{"formula": "GeSSe", "sg": "P3m1", "xc": "DFT-LDA", "VRH shear modulus G [GPa]": 21.89, "VRH Young's modulus [GPa]": 56.88, "elastic modulus C11 [GPa]": 131.6, "elastic modulus C12 [GPa]": 46.31, "elastic modulus C13 [GPa]": 33.22, "elastic modulus C33 [GPa]": 36.14}
{"formula": "Nb3Si4As2", "sg": "C222", "xc": "PET-OMat-S (machine-learned potential)", "VRH shear modulus G [GPa]": 107.4, "VRH Young's modulus [GPa]": 262.8}
{"formula": "Mn5HgTe6", "sg": "P3m1", "xc": "MACE-MPA-0 (machine-learned potential)", "VRH shear modulus G [GPa]": 12.33, "VRH Young's modulus [GPa]": 33.55, "elastic modulus C11 [GPa]": 56.05, "elastic modulus C12 [GPa]": 32.71, "elastic modulus C13 [GPa]": 29.23, "elastic modulus C33 [GPa]": 66.14}
{"formula": "CaHfNi10", "sg": "P6/mmm", "xc": "PET-OMat-S (machine-learned potential)", "VRH shear modulus G [GPa]": 75.46, "VRH Young's modulus [GPa]": 195.0, "elastic modulus C11 [GPa]": 251.2, "elastic modulus C12 [GPa]": 111.0, "elastic modulus C13 [GPa]": 95.68, "elastic modulus C33 [GPa]": 304.0}
{"formula": "MnFe2Co3", "sg": "Pmmm", "xc": "MEAM (force field)", "VRH shear modulus G [GPa]": 52.43, "VRH Young's modulus [GPa]": 144.3, "Poisson's ratio (Voigt–Reuss–Hill average)": 0.376, "longitudinal sound velocity v_l (polycrystalline) [km/s]": 5.652, "S-wave velocity of the polycrystalline material [km/s]": 2.517, "Debye temperature from elastic constants [K]": 374.8}
{"formula": "Li3Cu", "sg": "Pm-3m", "xc": "SevenNet-0 (machine-learned potential)", "VRH shear modulus G [GPa]": 7.29, "VRH Young's modulus [GPa]": 20.21, "elastic modulus C11 [GPa]": 35.94, "elastic modulus C12 [GPa]": 26.62, "elastic modulus C44 [GPa]": 9.83, "Poisson's ratio (Voigt–Reuss–Hill average)": 0.387}
{"formula": "VNbSi2", "sg": "R-3m", "xc": "PET-OMat-S (machine-learned potential)", "VRH shear modulus G [GPa]": 48.67, "VRH Young's modulus [GPa]": 131.9, "elastic modulus C11 [GPa]": 226.1, "elastic modulus C12 [GPa]": 114.4, "elastic modulus C13 [GPa]": 127.6, "elastic modulus C33 [GPa]": 183.2}
{"formula": "IrCu", "sg": "P4/mmm", "xc": "MACE-MPA-0 (machine-learned potential)", "VRH shear modulus G [GPa]": 65.58, "VRH Young's modulus [GPa]": 178.8, "elastic modulus C11 [GPa]": 356.0, "elastic modulus C12 [GPa]": 175.5, "elastic modulus C13 [GPa]": 186.0, "elastic modulus C33 [GPa]": 219.1}
{"formula": "LuTbFe4", "sg": "F-43m", "xc": "PET-OMat-S (machine-learned potential)", "VRH shear modulus G [GPa]": 43.79, "VRH Young's modulus [GPa]": 109.7, "elastic modulus C11 [GPa]": 128.2, "elastic modulus C12 [GPa]": 46.75, "elastic modulus C44 [GPa]": 45.97, "Poisson's ratio (Voigt–Reuss–Hill average)": 0.253}
{"formula": "rock-salt lead(II) telluride", "sg": "Fm-3m", "xc": "PET-MAD-S 1.6 (machine-learned potential)", "VRH shear modulus G [GPa]": 20.13, "VRH Young's modulus [GPa]": 51.42, "elastic modulus C11 [GPa]": 104.3, "elastic modulus C12 [GPa]": 5.45, "elastic modulus C44 [GPa]": 9.90, "Poisson's ratio (Voigt–Reuss–Hill average)": 0.277, "lab value": "shear modulus = 21.1 GPa (300 K, ultrasonic pulse-echo), Young's modulus = 58 GPa, C11 = 107.95 GPa (altaite, 298 K), C12 = 7.7 GPa (single crystal, 298 K, adiabatic), C44 = 13 GPa (altaite, 298 K), Poisson's ratio = 0.28 (rock salt, ultrasonic sound velocity)"}
{"formula": "ordered PtSi0.25Ge0.75", "sg": "Pm", "xc": "MACE-MPA-0 (machine-learned potential)", "VRH shear modulus G [GPa]": 48.21, "VRH Young's modulus [GPa]": 131.1}
{"formula": "ordered Mg0.5Cd0.25Zn0.25O", "sg": "Pm", "xc": "MACE-MPA-0 (machine-learned potential)", "VRH shear modulus G [GPa]": 33.45, "VRH Young's modulus [GPa]": 90.52}
{"formula": "B1 lutetium monosulfide", "xc": "PET-MAD-S 1.6 (machine-learned potential)", "VRH shear modulus G [GPa]": 53.83, "VRH Young's modulus [GPa]": 138.0, "elastic modulus C11 [GPa]": 266.0, "elastic modulus C12 [GPa]": 25.12, "elastic modulus C44 [GPa]": 29.24}
{"formula": "InAl5As6", "sg": "Pmm2", "xc": "PET-MAD-S 1.6 (machine-learned potential)", "VRH shear modulus G [GPa]": 36.99, "VRH Young's modulus [GPa]": 93.38, "Poisson's ratio (Voigt–Reuss–Hill average)": 0.262, "empirical Vickers hardness estimate [GPa]": 5.586, "longitudinal sound velocity v_l (polycrystalline) [km/s]": 5.306, "S-wave velocity of the polycrystalline material [km/s]": 3.013}
{"formula": "Fe2Co2PdNi3", "sg": "Pmm2", "xc": "EAM (force field)", "VRH shear modulus G [GPa]": 54.44, "VRH Young's modulus [GPa]": 145.9, "Poisson's ratio (Voigt–Reuss–Hill average)": 0.340, "longitudinal sound velocity v_l (polycrystalline) [km/s]": 4.981, "S-wave velocity of the polycrystalline material [km/s]": 2.453, "Debye temperature from elastic constants [K]": 360.7}
{"formula": "InAlPSb", "sg": "Pmm2", "xc": "GGA-PBE", "VRH shear modulus G [GPa]": 29.51, "VRH Young's modulus [GPa]": 75.07, "Poisson's ratio (Voigt–Reuss–Hill average)": 0.272, "empirical Vickers hardness estimate [GPa]": 4.457, "longitudinal sound velocity v_l (polycrystalline) [km/s]": 4.629}
{"formula": "alpha-germanium", "xc": "rev-vdW-DF2", "VRH shear modulus G [GPa]": 44.70, "VRH Young's modulus [GPa]": 107.9, "lab value": "shear modulus = 54.8 GPa, Young's modulus = 132 GPa"}
{"formula": "CsCl-type RuV", "xc": "CHGNet 0.3.0 (machine-learned potential)", "VRH shear modulus G [GPa]": 20.07, "VRH Young's modulus [GPa]": 58.12, "elastic modulus C11 [GPa]": 217.6, "elastic modulus C12 [GPa]": 170.8, "elastic modulus C44 [GPa]": 18.10, "Poisson's ratio (Voigt–Reuss–Hill average)": 0.448}
{"formula": "Nb2Al3Co3", "sg": "P-4m2", "xc": "MACE-MPA-0 (machine-learned potential)", "VRH shear modulus G [GPa]": 44.64, "VRH Young's modulus [GPa]": 121.8, "elastic modulus C11 [GPa]": 172.8, "elastic modulus C12 [GPa]": 153.1, "elastic modulus C13 [GPa]": 125.7, "elastic modulus C33 [GPa]": 193.7}
{"formula": "Ge2C", "sg": "Fd-3m", "xc": "PET-OMAD-S (machine-learned potential)", "VRH shear modulus G [GPa]": 57.35, "VRH Young's modulus [GPa]": 128.8, "elastic modulus C11 [GPa]": 122.1, "elastic modulus C12 [GPa]": 24.29, "elastic modulus C44 [GPa]": 63.79}
{"formula": "Hf3NbO8", "sg": "Amm2", "xc": "SevenNet-0 (machine-learned potential)", "VRH shear modulus G [GPa]": 44.90, "VRH Young's modulus [GPa]": 123.5, "Poisson's ratio (Voigt–Reuss–Hill average)": 0.375, "longitudinal sound velocity v_l (polycrystalline) [km/s]": 4.901, "S-wave velocity of the polycrystalline material [km/s]": 2.194, "Debye temperature from elastic constants [K]": 329.1}
{"formula": "2H-tungsten disulphide", "sg": "P63/mmc", "xc": "GFN1-xTB (tight binding)", "remark": "doubtful: it relaxed to a cell whose proportions differ from the given one's by over 8%", "VRH shear modulus G [GPa]": 36.81, "VRH Young's modulus [GPa]": 92.52, "elastic modulus C11 [GPa]": 204.9, "elastic modulus C12 [GPa]": 40.07, "elastic modulus C13 [GPa]": 15.30, "lab value": "WS2 (P63/mmc): Young's modulus = 302.4 GPa (monolayer)"}
{"formula": "ordered Hf0.2Ti0.8N", "sg": "R-3m", "xc": "PET-OMAD-S (machine-learned potential)", "VRH shear modulus G [GPa]": 158.8, "VRH Young's modulus [GPa]": 396.5, "elastic modulus C11 [GPa]": 456.9, "elastic modulus C12 [GPa]": 134.1, "elastic modulus C13 [GPa]": 190.3, "elastic modulus C33 [GPa]": 426.8, "lab value": "Hf0.2Ti0.8N (alloy, Fm-3m): Young's modulus = 447 GPa (film, Berkovich nanoindentation)"}
{"formula": "Fe3Co10Pd", "sg": "P3m1", "xc": "EAM (force field)", "VRH shear modulus G [GPa]": 52.98, "VRH Young's modulus [GPa]": 144.0, "elastic modulus C11 [GPa]": 234.3, "elastic modulus C12 [GPa]": 157.1, "elastic modulus C13 [GPa]": 109.7, "elastic modulus C33 [GPa]": 313.4}